Ru2FeV in Fm-3m; DFT (PBEsol); mean atomic volume 12.9 A^3/atom
Mg4FeGaO7 in P63/mmc; PBE+U; total magnetic moment per atom 0.39 Bohr magnetons per atom
ZrSiTe (zirconium silicon telluride) in P4/nmm, tetragonal; DFT (PBE) (remark: without LO-TO splitting); ω<sub>max</sub>(Γ) 325 cm⁻¹
zincblende boron nitride, at 1.5 GPa; GFN1-xTB (tight binding); conduction-band effective mass 0.91 mₑ
GeHf<sub>5</sub>N<sub>8</sub> in Pm, monoclinic; PW91; calculated lowest direct band-gap energy E<sub>dir</sub> 1.445 eV
15R-carborundum in R3m, rhombohedral; DFT (PBE); lattice parameter a 3.092 Å; unit-cell edge length c 37.95 Å; ρ 3.179 g/cm³; mean distance to the closest neighbouring atom 1.893 Å [lab value: a = 3.073 Å (15R), density 3.21 g/cm³ (15R)]
PbSi4C3Ge2 in I-4m2, on the lattice of SnSi4C3Ge2; DFT (PBEsol); mean distance to the closest neighbouring atom 2.059 Å; average of the 4 shortest interatomic distances from the Pb site 2.257 Å
Ni (nickel); DFT (PBEsol); c<sub>12</sub> 183.8 GPa; c<sub>44</sub> 145.6 GPa; maximum local spin moment 0.585 μB; Poisson's ratio (Voigt–Reuss–Hill average) 0.298; polycrystalline longitudinal elastic wave velocity v<sub>l</sub> 6.267 km/s; transverse sound velocity v<sub>t</sub> of the polycrystalline aggregate 3.359 km/s [lab value: C12 150 GPa (fcc, single crystal), C44 125 GPa (cubic, single crystal, 298 K), ordered moment 0.6 μB (for Ni, reduced to saturation at 0 K), Poisson's ratio 0.31 (fcc, 298 K), longitudinal speed of sound 5814 m/s (293 K, unmagnetized, hard), transverse speed of sound 3 km/s (polycrystal, 295 K)]
TiGeO4 in Cmmm, on the lattice of SnGeO4; DFT (PBE); lowest ω<sub>opt</sub>(Γ) (< 0 if imaginary) -168.6 cm⁻¹
NiAs-type molybdenum mononitride in P6<sub>3</sub>/mmc, hexagonal, -0.5% uniaxial strain along [0001]; DFT (PBEsol); lowest ω<sub>opt</sub>(Γ) (< 0 if imaginary) 126.5 cm⁻¹
TiMo2NbCo8 in P3m1; DFT (PBEsol); mean atomic volume 11.8 A^3/atom
Ga<sub>4</sub>PAs<sub>3</sub> in R3m, rhombohedral, -1.5% uniaxial strain along [0001]; GFN1-xTB (tight binding); E<sub>strain</sub> 1.624 meV atom⁻¹; σ (uniaxial, tension positive) -1.482 GPa
MnZnS2 in Cm, -2% biaxial strain in the (010) plane; PET-OMat-S (machine-learned potential); E<sub>strain</sub> 5.590 meV atom⁻¹; average in-plane normal stress (+ tensile, − compressive) -2.133 GPa
ZrSi2O6 in C222, +3.6% biaxial strain in the (001) plane, other dimensions held; DFT (PBE) (remark: doubtful); direction-averaged hole mass m<sub>h</sub> (harmonic mean) 2.726 mₑ
moganite (silicon dioxide) in C2/c, monoclinic; DFT-LDA; E<sub>form</sub> -3.07 eV per atom [lab value: SiO2 (α-quartz): formation enthalpy -910.7 kJ/mol, or -3.146 eV/atom (298 K, assessed for consistency with phase equilibria)]
InGaNAs in R3m, rhombohedral, +1% uniaxial strain along [0001]; DFT (r2SCAN); DOS near E<sub>F</sub> (about ±0.2 eV) 0.094 states/eV per atom